PBE run on tetragonal Zn₂Ni₅Fe₃ (P4/mmm), biaxial ε_∥ = -0.75%, (001) plane finished: density of states within about 0.2 eV of the Fermi level = 0.596 states/eV per atom, spin polarisation near the Fermi level = -36.77 %, largest spin moment on one atom = 2.672 μB, energy relative to the unstrained cell = 0.908 meV/atom, mean in-plane stress, positive in tension = -1.504 GPa
r2SCAN run on VMoS₄, 2D sheet, using the HfVS₄ cell parameters finished: theoretical band gap = 0.00 eV
LDA run on KGaSiO4 (P63) (remark: doubtful: it includes the strain energy of another functional's geometry) finished: formation energy = -2.55 eV/atom
PBEsol run on tetragonal Sn₂CaBaO₆ (P4/mmm) finished: density = 6.253 g/cm³, mean distance to the nearest neighbour = 2.194 Å, lattice constant a = 4.080 Å, lattice constant c = 8.150 Å, mean distance from the Sn site to its 6 nearest neighbours = 2.040 Å
PBEsol run on CsCl-type RhMg (Pm3̄m) finished: density of states within about 0.2 eV of the Fermi level = 0.625 states/eV per atom, mean Fermi velocity = 5.983 10⁵ m/s, shear modulus (Hill average) = 62.74 GPa, Young's modulus (Hill average) = 162.0 GPa, elastic constant C11 = 185.5 GPa, elastic constant C12 = 101.2 GPa
r2SCAN+rVV10 run on orthorhombic Cr₂OSI₂ (Pmm2) finished: largest spin moment on one atom = 3.104 μB
PBE run on rhombohedral V₂Ag₂O₃Se₃ (R3), at 4 GPa finished: lattice constant a = 5.855 Å, lattice constant c = 16.00 Å, density = 6.318 g/cm³, mean distance to the nearest neighbour = 2.195 Å, mean distance from the V site to its 3 nearest neighbours = 1.821 Å
PBEsol run on orthorhombic FeLiPO₄ (Pnma), biaxial ε_∥ = +0.5%, (001) plane (remark: doubtful: the gap is so narrow that the bands may be crossed or inverted) finished: theoretical band gap = 0.13 eV
PBEsol run on rock-salt PbSe finished: volume = 29.0 Å³/atom; vs experimental value: volume 28.67 Å³/atom (298 K, diffraction)
MACE-MPA-0 (machine-learned potential) run on Li7AgO4 (P-43m) finished: volume = 9.7 Å³/atom
PBEsol run on CuCo7 (P4/mmm) finished: density of states within about 0.2 eV of the Fermi level = 1.128 states/eV per atom, spin polarisation near the Fermi level = -72.54 %, largest spin moment on one atom = 1.648 μB
r2SCAN run on ErGa3 (Pm-3m), at 5 GPa finished: net magnetic moment = 0.67 μB/atom
GFN1-xTB (tight binding) run on monoclinic GeSi₂N₄ (Pm), +3% uniaxial strain parallel to [010] finished: volume = 12.0 Å³/atom
PBE run on hexagonal AuCl (P6₃/mmc) finished: volume = 30.8 Å³/atom
PBEsol run on Cd3ZnS2Se2 (R3m), +3% biaxial strain in the (11-20) plane, other dimensions held finished: mean electron effective mass = 0.07 m_e
PBE run on orthorhombic VNbTi₂S₈ (Pmmm) finished: net magnetic moment = 0.09 μB/atom
PBE+D3(BJ) run on tetragonal ordered In₀.₅Ga₀.₅N (P4̄m2) finished: lowest optical phonon at the zone centre (negative if imaginary) = 143.4 cm⁻¹
PBE run on Cr6RuCoN2 (P4/mmm) finished: density = 7.678 g/cm³, mean distance to the nearest neighbour = 2.044 Å, lattice constant a = 3.783 Å, lattice constant c = 7.555 Å, mean distance from the Co site to its 12 nearest neighbours = 2.666 Å
PET-OMAD-S (machine-learned potential) run on ZrAl3-type Pd3In (I4/mmm), started as I4/mmm (form 1) finished: shear modulus (Hill average) = 51.25 GPa, Young's modulus (Hill average) = 139.0 GPa, elastic constant C11 = 210.6 GPa, elastic constant C12 = 122.6 GPa, elastic constant C13 = 147.4 GPa, elastic constant C33 = 192.7 GPa
PET-MAD-S 1.6 (machine-learned potential) run on orthorhombic Ca₂KCsSb₂ (Pmmm) (remark: without LO-TO splitting) finished: highest zone-center phonon frequency = 180 cm-1
PBE run on orthorhombic RbOH (Cmcm), biaxial ε_∥ = -1%, (001) plane finished: volume = 18.2 Å³/atom
GW (G₀W₀@PBEsol) run on zinc-blende AlAs (F4̄3m) finished: theoretical band gap = 2.02 eV; vs experimental value: band gap 2.2 eV (zinc blende, 300 K)
PBEsol run on rhombohedral AlInO₃ (R32), +1.5% uniaxial strain parallel to [11̄00] finished: energy relative to the unstrained cell = 1.744 meV/atom, uniaxial stress, positive in tension = 3.698 GPa
PBEsol run on orthorhombic Al₂InP₂As (Imm2) finished: lattice constant a = 3.997 Å, lattice constant b = 12.04 Å, lattice constant c = 5.667 Å, density = 3.722 g/cm³, mean distance to the nearest neighbour = 2.412 Å
SevenNet-l3i5 (machine-learned potential) run on Mg5Zn2O7 (R-3m), +4.5% uniaxial strain along [11-20], other dimensions held finished: energy relative to the unstrained cell = 16.21 meV/atom, uniaxial stress, positive in tension = 11.48 GPa
MACE-MPA-0 (machine-learned potential) run on monoclinic RuPd₃Ge₂Si₂ (Pm) finished: lowest optical phonon at the zone centre (negative if imaginary) = 86.69 cm⁻¹
PBEsol run on hexagonal Ti₂Zr (P6/mmm), biaxial ε_∥ = +1.5%, (0001) plane finished: lowest optical phonon at the zone centre (negative if imaginary) = 115.2 cm⁻¹
PBEsol run on B2 TiCu (Pm-3m) finished: formation energy = -0.03 eV/atom; vs experimental value: TiCu (P4/nmm): formation enthalpy -22.2 kJ/mol (powder, calorimetry)
r2SCAN run on MoP (P-6m2), +2% biaxial strain in the (10-10) plane, other dimensions held finished: lowest optical phonon at the zone centre (negative if imaginary) = 361.8 cm⁻¹
MACE-MPA-0 (machine-learned potential) run on monoclinic SnTi₂Pb₃O₉ (Cm), -1% uniaxial strain parallel to [001] finished: energy relative to the unstrained cell = 0.358 meV/atom, uniaxial stress, positive in tension = -0.786 GPa
PBE+D3(BJ) run on AsF5 (I4/m) finished: theoretical smallest direct gap = 3.993 eV
PBE+D3(BJ) run on hexagonal ordered InSe₀.₅S₀.₅ (P6̄m2), biaxial ε_∥ = -0.75%, (0001) plane finished: volume = 27.6 Å³/atom